{"compound": "cubic Rh", "space_group": "Fm-3m", "method": "DFT-PBE", "volume per atom [Å³ per atom]": 14.0, "experiment": "volume 13.75 Å³/atom (diffraction)"}
{"compound": "rock-salt ZrC", "space_group": "Fm-3m", "system": "at p = 3 GPa", "method": "PET-OMAD-S (machine-learned potential)", "volume per atom [Å³ per atom]": 12.6, "experiment": "ZrC (Fm-3m) at ambient pressure: volume 12.98 Å³/atom (298 K, diffraction)"}
{"compound": "monoclinic CdHg3S4", "space_group": "Cm", "method": "DFT-PBEsol", "volume per atom [Å³ per atom]": 25.4}
{"compound": "tetragonal PbTiO3", "space_group": "P4mm", "system": "ε_biax = +1% in the (001) plane", "method": "PET-OMAD-S (machine-learned potential)", "volume per atom [Å³ per atom]": 12.6, "experiment": "unstrained PbTiO3 (P4mm): volume 12.66 Å³/atom (90 K, diffraction)"}
{"compound": "AlB2-type HfB2", "space_group": "P6/mmm", "system": "at 7.5 GPa", "method": "PET-MAD-S 1.6 (machine-learned potential)", "volume per atom [Å³ per atom]": 9.4, "experiment": "HfB2 (P6/mmm) at ambient pressure: volume 9.90 Å³/atom (diffraction)"}
{"compound": "Cs2NaBiCl6", "space_group": "Fm-3m", "method": "DFT-r2SCAN", "volume per atom [Å³ per atom]": 32.1, "experiment": "volume 31.87 Å³/atom (298 K, diffraction)"}
{"compound": "tetragonal YGaN2", "space_group": "P-4m2", "system": "at p = 7.5 GPa", "method": "AM05", "volume per atom [Å³ per atom]": 13.8}
{"compound": "body-centered cubic Nb", "method": "DFT (LDA)", "volume per atom [Å³ per atom]": 17.1, "experiment": "volume 18.56 Å³/atom (diffraction)"}
{"compound": "cubic PbGe", "space_group": "F-43m", "method": "r²SCAN+SOC", "volume per atom [Å³ per atom]": 32.2}
{"compound": "T2-MgAl2C2", "space_group": "P-3m1", "system": "at 2 GPa", "method": "PET-OMat-S (machine-learned potential)", "volume per atom [Å³ per atom]": 11.4, "experiment": "MgAl2C2 (P-3m1) at ambient pressure: volume 11.49 Å³/atom (298 K, diffraction)"}
{"compound": "CuAu-ordered InGaSb2", "space_group": "P-4m2", "method": "PET-OMAD-S (machine-learned potential)", "volume per atom [Å³ per atom]": 31.5}
{"compound": "rock-salt YAs", "space_group": "Fm-3m", "method": "DFT-PBE", "volume per atom [Å³ per atom]": 24.7, "experiment": "volume 24.21 Å³/atom (diffraction)"}
{"compound": "hcp Mg", "space_group": "P6_3/mmc", "method": "DFT-r2SCAN", "volume per atom [Å³ per atom]": 22.6, "experiment": "volume 23.79 Å³/atom (diffraction)"}
{"compound": "rutile RuO2", "method": "DFT (LDA)", "volume per atom [Å³ per atom]": 10.1, "experiment": "volume 10.46 Å³/atom (diffraction)"}
{"compound": "trigonal TiWC", "space_group": "P3m1", "method": "DFT-r2SCAN", "volume per atom [Å³ per atom]": 12.5}
{"compound": "wurtzite ZnS", "space_group": "P63mc", "system": "at 7.5 GPa", "method": "DFT-PBEsol", "volume per atom [Å³ per atom]": 17.8, "experiment": "ZnS (P63mc) at ambient pressure: volume 19.81 Å³/atom (diffraction)"}